Computed values

When Al$_3$Be$_3$Dy$_4$As$_9$ (space group #164) is calculated with DD-RSH-CAM (remark: 4f levels left out), the calculated band gap is 0.74 eV.
We ran HSE06 on TlKSe$_2$ (space group #140) and found that its calculated band gap is 1.97 eV.
When InP is calculated with evGW0, the calculated band gap is 1.51 eV. In the lab, InP (F-43m) shows a band gap of 1.42 eV.
When Ti$_2$Si (space group #140) is calculated with r2SCAN, the calculated band gap is 0.00 eV.
When YScTiO5 (space group Pnma) is calculated with HSE06, the calculated band gap is 5.17 eV.
When Hf3N4 (space group C2/m) is calculated with r2SCAN+rVV10, the calculated band gap is 1.24 eV. Measurements on Hf3N4 (I-43d) find a band gap of 2.05 eV (soft X-ray absorption and emission spectroscopy).
When Th$_2$CsAs$_3$ (space group #164) is calculated with DD-RSH-CAM with spin-orbit coupling, the calculated band gap is 1.00 eV.
We ran DD-r2SCANH with spin-orbit coupling on defect chalcopyrite CdGa2S4 (space group I-4) and found that its calculated band gap is 3.90 eV. Experimentally, it has a band gap of 3.4 eV (indirect, optical absorption).
We ran G0W0 with spin-orbit coupling on AlGaBeSbAsTe (space group #156) and found that its calculated band gap is 1.19 eV.
When Si$_{15}$As$_{16}$P$_2$S$_{15}$ (space group #1) is calculated with HSE06 with spin-orbit coupling, the calculated band gap is 0.74 eV.
We ran r2SCAN on HfTl$_2$O$_3$ (space group #63) and found that its calculated band gap is 2.37 eV.
We ran HSE06 on Ta$_2$O$_5$ (space group #221) and found that its calculated band gap is 3.81 eV. In the lab, Ta2O5 (phase not stated) shows a band gap of 3.9 eV.
We ran HSE06 on monoclinic ZrO$_2$ and found that its calculated band gap is 5.21 eV. In the lab, it shows a band gap of 5.5 eV.
We ran HSE06 on Bi$_2$Si$_4$O$_{11}$ (space group #13) and found that its calculated band gap is 5.21 eV.
We ran HSE06 on cubic double perovskite NbAlSr$_2$O$_6$ and found that its calculated band gap is 4.61 eV.
We ran r2SCAN+rVV10 on SnBe$_2$SiSbAs$_3$ (space group #17) and found that its calculated band gap is 0.70 eV.